crystal; space group; case; method; remark; result; experiment
Zn₄SeS₂Te; I4̄; biaxially strained by -1% in the (100) plane; HSE06; -; calculated smallest direct gap 2.564 eV; -
OsAsSe; P2₁/c; -; HSE06; without LO-TO splitting; maximum zone-center phonon frequency (no LO-TO splitting) 320 cm⁻¹; -
Mg₂Rh₄GaSi; P4/mmm; -; PBEsol; -; mean atomic volume 13.4 Å3/atom; -
Ba₃P₂O₂Se₆; P3̄m1; -; LDA; -; calculated VBM–CBM gap 0.63 eV; -
Ca₂Ga₄Se₃S₅; Pm; -; PBEsol; doubtful; hole conductivity effective mass (directional harmonic mean) 0.632 m_0; -
CeSnO₄; P4/mmm; biaxially strained by -3% in the (001) plane; r2SCAN; -; "ΔE vs. the undeformed cell 33.37 meV/atom; mean in-plane normal stress in the tension-positive convention -15.20 GPa"; -
SiC; C2/m; -; LDA; -; mean atomic volume 10.7 Å3/atom; SiC (R3m): volume = 10.33 Å³/atom (diffraction)
MnFe2Co; R-3m; -; r2SCAN; -; calculated VBM–CBM gap 0.00 eV; -
Ca₂InSn; P4/mmm; -; r2SCAN; -; DOS within ~0.2 eV of E_F 0.323 states/eV per atom; -
SrZn₅; P6/mmm; -; r2SCAN-L; -; ΔH_f -0.22 eV/atom; -
NaMg₃ZnPAs₂; Pmm2; -; SCAN0; -; calculated VBM–CBM gap 2.18 eV; -
Sc₂N; R3̄m; -; r2SCAN+D3(BJ); -; lowest optical phonon frequency at Γ (imaginary shown as negative) 55.85 cm⁻¹; -
Sc₄HfTiIn₆; I4/mmm; -; PET-OMat-S (machine-learned potential); without LO-TO splitting; maximum zone-center phonon frequency (no LO-TO splitting) 231 cm⁻¹; -
MgZnO₂; P4/mmm; at 10 GPa; HSE06; -; calculated smallest direct gap 5.044 eV; MgZnO2 (alloy, P63mc): band gap = 4.5 eV (film)
AuBeAs; P6₃mc; -; BEEF-vdW; -; lowest optical phonon frequency at Γ (imaginary shown as negative) 46.56 cm⁻¹; -
NaIF₂; P6₃/mmc; -; PBEsol; doubtful: the cell is unstable against strain in DFT; "elastic modulus C11 36.27 GPa; elastic modulus C12 13.27 GPa; elastic modulus C13 15.53 GPa; elastic modulus C33 51.89 GPa; elastic modulus C44 -27.27 GPa"; -
Nb₅Sn; Cmmm; -; r2SCAN; -; ΔH_f -0.13 eV/atom; -
ScAsS4; P-1; -; r2SCAN+D3(BJ); -; "D_calc 3.033 g/cc; mean nearest-neighbour distance 2.228 Å; unit-cell edge length a 6.381 Å; cell parameter along the b axis 6.561 Å; c 6.642 Å; As–neighbour distance averaged over the 4 closest atoms 2.170 Å"; -
LaAlF₆; Fm3̄m; -; AM05; doubtful: it includes the strain energy of another functional's geometry; ΔH_f -3.78 eV/atom; -
ZrVO₄; Pc; -; r2SCAN; -; ⟨d_NN⟩ (V site, 7-fold coordination) 2.118 Å; -
Cu₂Al₂SeS₃; C2; +2% [010] uniaxial strain, lateral dimensions fixed; LDA; -; "ΔE vs. the undeformed cell 2.778 meV/atom; uniaxial stress σ (positive in tension) 2.395 GPa"; -
CrMn₂Ga; Fm3̄m; biaxially strained by +1.2% in the (001) plane; PET-OMat-S (machine-learned potential); without LO-TO splitting; maximum zone-center phonon frequency (no LO-TO splitting) 266 cm⁻¹; -
Pb₂MgSnTe₄; R3m; biaxially strained by +2% in the (112̄0) plane; HSE06; -; calculated VBM–CBM gap 0.75 eV; -
Cd7S3Te4; Imm2; -; BLYP; doubtful: it includes the strain energy of another functional's geometry; ΔH_f -0.56 eV/atom; -